crystal & space group & system & functional & remark & formation enthalpy [eV/atom] & measured \\
\hline
Li4Mg4AsP3 & P-43m & - & GGA-PBEsol & - & -0.76 & - \\
ordered In$_{0.75}$Ga$_{0.25}$Se & Pm & nanosheet, 1 layer & PBE+D3(BJ) & - & -0.43 & - \\
PtPd$_3$S$_4$ & Fmmm & - & GGA-PBEsol & - & -0.42 & - \\
Ta$_2$O$_5$ & Cmmm & - & r²SCAN & doubtful: it includes the strain energy of another functional's geometry & -3.10 & Ta2O5 (phase not stated): formation enthalpy = -2090 kJ/mol (298 K) \\
AlGa$_2$In$_3$N$_6$ & P3m1 & - & PET-OMat-S (machine-learned potential) & - & -0.31 & - \\
MoWTa & I4mm & - & GGA-PBE & doubtful: it includes the strain energy of another functional's geometry & -0.13 & - \\
MoSnS$_4$ & Cm & nanosheet, 1 layer & PET-OMAD-S (machine-learned potential) & doubtful: it includes the strain energy of another functional's geometry & -0.37 & - \\
Rh$_3$Fe$_3$SiGe$_2$ & P$\bar{6}$ & - & GGA-PBEsol & - & -0.30 & - \\
Ga5P2As2Sb & Imm2 & - & GGA-PBEsol & - & -0.28 & - \\
Mo$_3$WCo$_2$Ta$_3$ & R3 & - & GGA-PBE & - & 0.09 & - \\
ordered Si$_{0.5}$Ge$_{0.125}$Sn$_{0.375}$ & R3m & - & GGA-PBEsol & - & 0.14 & - \\
chalcopyrite GaCuSe$_2$ & - & - & GGA-PBE & doubtful: it includes the strain energy of another functional's geometry & -0.46 & formation enthalpy = -316.6 kJ/mol \\
NiFe$_3$B$_2$ & Fmm2 & - & GGA-PBEsol & - & -0.34 & - \\
PdTa$_2$S$_6$ & C2/m & nanosheet, 1 layer & PBE+D3(BJ) & - & -0.86 & - \\
Ta$_3$Ga$_2$ & P4/mbm & - & PET-OMAD-S (machine-learned potential) & - & -0.33 & - \\
ordered AlP$_{0.4}$As$_{0.6}$ & I$\bar{4}$m2 & - & LDA & doubtful: it includes the strain energy of another functional's geometry & -0.51 & - \\
ordered Hf$_{0.5}$Ti$_{0.5}$O$_2$ & P2$_1$ & - & GGA-PBE & doubtful: it includes the strain energy of another functional's geometry & -3.18 & HfTiO4 (orthorhombic alpha-PbO2 type, disordered, Pbcn): formation enthalpy = -2034 kJ/mol (powder, 298 K, oxide-melt solution calorimetry with tabulated oxide enthalpies) \\
Hf2CN & P-3m1 & - & r²SCAN & doubtful: it includes the strain energy of another functional's geometry & -1.37 & - \\
TiHf$_2$C$_3$ & P$\bar{3}$m1 & - & PET-OMat-S (machine-learned potential) & - & -0.92 & - \\
GaIn$_2$ScO$_6$ & R3 & - & r²SCAN & - & -2.38 & - \\
D024 HfPd3 & P63/mmc & - & PET-OMAD-S (machine-learned potential) & - & -0.89 & formation enthalpy = -354 kJ/mol \\
Al$_2$O$_3$ & R$\bar{3}$ & - & GGA-PBE & doubtful: it includes the strain energy of another functional's geometry & -2.88 & Al2O3 (phase not stated): formation enthalpy = -1676 kJ/mol (298.15 K) \\
MnNb$_2$ & P$\bar{3}$m1 & - & SevenNet-0 (machine-learned potential) & - & 0.05 & - \\
Fe$_4$MgLiO$_8$ & F$\bar{4}$3m & - & r²SCAN & not the ground state; doubtful: it includes the strain energy of another functional's geometry & -1.82 & - \\